Calculated properties

## GdPb3 (space group #221)
DFT-PBE results
atomic volume: 30 Å3/atom
measured: volume = 28.13 Å³/atom (diffraction)

## Bi2NiHfO6 (space group #146)
DFT-r2SCAN results
atomic volume: 13 Å3/atom